First-principles data

| Compound | Space group | experimental value | Method | Remark | Average volume per atom [Å³ per atom] |
|---|---|---|---|---|---|
| Fe | Fm-3m, cubic | volume = 11.58 Å³/atom (diffraction) | LDA | doubtful | 9.6 |